Calculated properties

| crystal | symmetry | case | method | remark | result | observed |
|---|---|---|---|---|---|---|
| cesium silver antimony chloride double perovskite | Fm-3m, cubic | - | DFT-LDA | - | cell volume per atom 28.0 Å³ per atom | volume = 30.32 Å³/atom (213 K, diffraction) |
| Ta2O5 (tantala) | Cmmm, orthorhombic | (010) surface, 19.7-Å-thick slab | LAK | - | IP 5.93 eV | - |
| InAlPAs | R3m, rhombohedral | - | GGA-PBEsol | - | lattice parameter a 4.090 angstrom; lattice constant c 19.97 angstrom; density 4.266 g/cc; average nearest-neighbor distance ⟨dNN⟩ 2.431 angstrom; shortest interatomic distance d_min 2.357 angstrom | - |
| WVO4 | Cmmm, orthorhombic | (100) surface, 10.0-Å-thick slab | GGA-PBE | - | average nearest-neighbor distance ⟨dNN⟩ 1.904 angstrom; extent of the slab's atomic coordinates along the surface normal 9.150 angstrom; shortest interatomic distance d_min 1.770 angstrom | - |
| CdSn2Te3 | P-3m1, trigonal | (10-10) surface, 7.8-Å-thick slab | GGA-PBE | - | average nearest-neighbor distance ⟨dNN⟩ 2.934 angstrom; extent of the slab's atomic coordinates along the surface normal 6.283 angstrom; shortest interatomic distance d_min 2.826 angstrom | - |
| Ga3Al2P4As | R3m | (11-20) surface, 5.9 Å film | r2SCAN+D3(BJ)-ATM | - | CBM depth below vacuum 4.97 eV | - |
| Mo (molybdenum) | - | thin film exposing the (001) face, approx. thickness 8 Å, Ta instead of the outermost Mo | r2SCAN meta-GGA | - | work function φ 4.06 eV | - |
| In2TeSe | R3m, rhombohedral | atomically thin sheet, thickness 1 layer | PBE+D4 | doubtful | CBM depth below vacuum 4.12 eV | - |
| Al4C2Si | R-3m | (11-20) surface, 3.6 Å film | vdW-DF-cx | doubtful: it includes the strain energy of another functional's geometry | γ_surf 1.52 J/m² | - |
| Fe2CoPd | P4/mmm, tetragonal | (110) surface, 3.9-Å-thick slab | SevenNet-l3i5 (machine-learned potential) | - | γ_surf 1.79 J/m² | - |
| GePtS2Se2 | P2/m | sheet, 1 layer | HSEsol | - | IP 6.54 eV | - |
| InGaP2 | P3m1, trigonal | (11-20) surface, 4.0-Å-thick slab | HSE06@PBE | - | IP 6.13 eV | - |
| MgCd2ZnS4 | P3m1, trigonal | - | PW91 | - | directionally averaged hole effective mass (harmonic mean) 0.512 m_e | - |
| GeSi2C2Sn | P3m1, trigonal | - | r2SCAN meta-GGA | - | E_f 0.45 eV/atom | - |
| CaHfAs2 | R-3m, rhombohedral | neutral Hf monovacancy, -0.5% biaxial strain in the (0001) plane (cubic {111}), 28-atom supercell | GGA-PBEsol | - | mean radial shift ⟨Δr⟩ of the defect's first neighbours (negative if inward) -0.033 angstrom; largest host-atom relaxation distance 0.069 angstrom | - |
| InGaAlP3 | P3m1, trigonal | (11-20) surface, 4.0-Å-thick slab | DFT-LDA | - | CBM depth below vacuum 3.98 eV | - |